Calculated properties

RhNiAl2 (P4/mmm)
functional: r2SCAN meta-GGA
atomic volume: 12.5 Å³/atom

aluminum arsenide (AlAs)
functional: GGA-PBEsol
atomic volume: 22.9 Å³/atom
experiment: volume = 22.67 Å³/atom (diffraction)

θ-Al2Cu (I4/mcm), P = 3 GPa
functional: GGA-PBEsol
atomic volume: 14.1 Å³/atom
experiment: Al2Cu (I4/mcm) at ambient pressure: volume = 14.96 Å³/atom (diffraction)

SbNbP2Br2 (P-6m2)
functional: PBE+D3(BJ)
atomic volume: 21.2 Å³/atom

rock-salt gallium nitride (Fm-3m)
functional: DFT-LDA
atomic volume: 9.3 Å³/atom
experiment: GaN (P63mc): volume = 11.52 Å³/atom (diffraction)

Fe2AuGa (Fm-3m)
functional: SevenNet-l3i5 (machine-learned potential)
atomic volume: 14.3 Å³/atom

ZrMo2N3 (P6322)
functional: DFT-LDA
atomic volume: 10.3 Å³/atom

RuCoPtAg (Pmmm)
functional: MACE-MPA-0 (machine-learned potential)
atomic volume: 14.5 Å³/atom

In2AlAs3 (P3m1)
functional: PET-MAD-S 1.6+D3(BJ) (machine-learned potential)
atomic volume: 26.1 Å³/atom

Al3PAs2 (Imm2), -1% strain applied along the [100] axis
functional: GFN1-xTB (tight binding)
atomic volume: 21.4 Å³/atom

InGa3Al2P6 (Pm)
functional: GFN1-xTB (tight binding)
atomic volume: 22.5 Å³/atom

NaLi2CuO2 (I4mm), -1.5% biaxial strain in the (001) plane
functional: GGA-PBEsol
atomic volume: 11.4 Å³/atom

CsPbF2I (Pmmm)
functional: GGA-PBE
atomic volume: 32.4 Å³/atom

ScNiO3 (P4mm)
functional: MACE-MPA-0 (machine-learned potential)
remark: doubtful: it relaxed to a cell whose proportions differ from the given one's by over 8%
atomic volume: 11.9 Å³/atom

CoFe (C2/m)
functional: PW91
atomic volume: 11.6 Å³/atom
experiment: CoFe (Pm-3m): volume = 11.66 Å³/atom (diffraction)

Mg2NbO4 (Imma)
functional: MACE-MPA-0 (machine-learned potential)
atomic volume: 11.7 Å³/atom